With PBEsol, we obtain for RuAl (space group Pm-3m, cubic) (under a constant hydrostatic pressure of 8 GPa) a length of lattice vector a of 2.944 angstrom. Experimentally, RuAl (Pm-3m) at ambient pressure has a = 2.992 Å (quoted from Fleischer et al.).
Calculations on an O atom (bonded to 2 Ga and 1 Zn at 1.85 to 1.88 Å) in amorphous multicomponent oxide with In, Ga and Zn cations in a mole ratio of 1:3:2 (defect-free, quenched sample 2) with r2SCAN with semicore states (remark: such values missed their lab check; a learned potential made the glass) yield a nuclear quadrupole coupling constant C_Q of ¹⁷O of 5.29 MHz.
With HSE06 (relaxed in HSE06) + transition-state theory with r2SCAN prefactors, we obtain for H interstitial in low-density amorphous InGaZnO4 (5.24 g/cm³) (168-atom sample no. 5) (remark: a learned potential made the glass; the activation energy is too high, to judge by measurements) a lg(D / cm² s⁻¹) at 100 °C for q = +1 of -15.8, a lg(D / cm² s⁻¹) at 200 °C for q = +1 of -12.8, a lg(D / cm² s⁻¹) at 300 °C for q = +1 of -11.0 and a lg(D / cm² s⁻¹) at 400 °C for q = +1 of -9.7.
With r2SCAN molecular dynamics, we obtain for a recoiling Al atom in Al2O3 (corundum structure, bonded to 6 O, 190-atom cell at 0 K, kicked about 3° off [0001], 46° from pointing at a bonded neighbour, on a line that passes 0.1 Å from the Al atom 2.6 Å ahead) a maximum excursion d_max of the primary knock-on atom (PKA) following a recoil of 27.1 eV of 1.35 angstrom, a maximum excursion d_max of the primary knock-on atom (PKA) following a recoil of 29.7 eV of 1.41 angstrom, a maximum excursion d_max of the primary knock-on atom (PKA) following a recoil of 35.7 eV of 1.53 angstrom, a maximum excursion d_max of the primary knock-on atom (PKA) following a recoil of 42.8 eV of 1.66 angstrom, a maximum excursion d_max of the primary knock-on atom (PKA) following a recoil of 46.9 eV of 2.13 angstrom and a maximum excursion d_max of the primary knock-on atom (PKA) following a recoil of 51.4 eV of 2.38 angstrom.
Calculations on a surface Ru atom (bonded to 9 Ru, and to N of the adsorbate; 0.1 Å above the adsorbate-free surface's top heavy atom; one of 3 alike) beside the adsorbed product of the step NMe2* → NMe* + CH3* (earlier: NMe2 is adsorbed alone) on pristine Ru(0001) (coverage 0.99 per nm²) with r2SCAN+rVV10 (remark: the product may have lower forms) yield a min. Ru-Ru bond distance of 2.59 angstrom, a longest Ru–Ru bond of 2.84 angstrom and a substrate–adsorbate bond distance d(Ru–N) of 2.01 angstrom.
With HSE06 ΔSCF, we obtain for an O atom (bonded to 1 Si at 1.66 Å and 2 Al at 1.90 to 1.92 Å; 2.4 Å from the defect's centre; 0.2 Å into the amorphous SiO2 from the interface) at an O vacancy (charge 0; 1.2 Å into the amorphous Al2O3 from the interface) in a stack of a-Al2O3 on a-SiO2 (remark: atoms' shifts narrowly missed their lab check; one small model of the interface) a ΔEB(O 1s) relative to the same atom in the defect-free system of -0.01 eV.
Calculations on a 4-atom Sb cluster on α-cristobalite SiO2(101) with 4.9 F per nm² (lowest heaped or upright form) with r2SCAN+rVV10 yield a d_min(Sb-Sb) in the cluster of 2.82 angstrom, a d_min to surface F of 3.60 angstrom, a net Bader charge of the cluster of 0.07 e, a Hirshfeld net spin population N↑ − N↓ of the cluster of 0.0 μB and an adhesion energy relative to the free cluster frozen in its supported geometry (positive = bound) of 0.38 eV.
Calculations on the reaction Al(C2H5)(EtCp)* → Al(C2H5)* + (EtCp)* on Al/Ir-terminated IrAl(110) with r2SCAN+rVV10//rev-vdW-DF2 (remark: this method puts whole depositions too far uphill) yield a reaction energy relative to isolated adsorbed species, without coadsorbate interactions of 0.10 eV.